Calculated properties

Task: estimate the r²SCAN+D4 result for B2 GaNi.
Answer: volume per atom 11.8 Å3/atom
Experiment gives GaNi (Pm-3m) a volume of 12.09 Å³/atom (diffraction).

Q: What does B3LYP give for hafnium tin carbide MAX phase?
A: The volume per atom is 17.9 Å3/atom.

Q: What does HSE06+D3 give for antifluorite magnesium silicide?
A: The volume per atom is 20.2 Å3/atom.
As measured, Mg2Si (Fm-3m) has a volume of 21.34 Å³/atom (diffraction).

Q: What does vdW-DF2 give for chalcopyrite CuTlSe2?
A: The volume per atom is 29.7 Å3/atom.
As measured, it has a volume of 24.81 Å³/atom (diffraction).

Task: estimate the revTPSS result for TeCl4 (C2/c) (remark: it relaxed far from the starting structure).
Answer: volume per atom 45.9 Å3/atom
Experiment gives it a volume of 30.23 Å³/atom (diffraction).

Task: estimate the PET-OMat (a learned potential that was trained on PBE), at its own relaxed structure and not DFT's result for MgCu2-type Al2Sc.
Answer: volume per atom 18.2 Å3/atom

Task: estimate the PBE0 result for cubic ZrTe3O8 (No. 206).
Answer: volume per atom 15.7 Å3/atom
In experiments on it, the volume is 15.06 Å³/atom (293 K, diffraction).

Task: estimate the r²SCAN+D4 result for orthorhombic NiGd (No. 63).
Answer: volume per atom 20.1 Å3/atom
Measurements on it find a volume of 20.66 Å³/atom (diffraction).